Computed values

* Pb$_{2}$TiSnO$_{6}$ (P4/mmm): DFT-PBE lowest optical phonon at the zone centre (negative if imaginary) -212.4 cm⁻¹
* AlB$_{3}$N$_{4}$ (Pmm2): PBE+D3 calculated band gap 2.30 eV
* rutile SnO2 (P42/mnm): GW (G₀W₀@PBE) calculated smallest direct gap 2.010 eV [observed: band gap = 3.6 eV (300 K, optical)]
* monoclinic W3NbGeSi7 (Cm, no. 8): optB88-vdW (remark: doubtful: it includes the strain energy of another functional's geometry) formation energy -0.14 eV per atom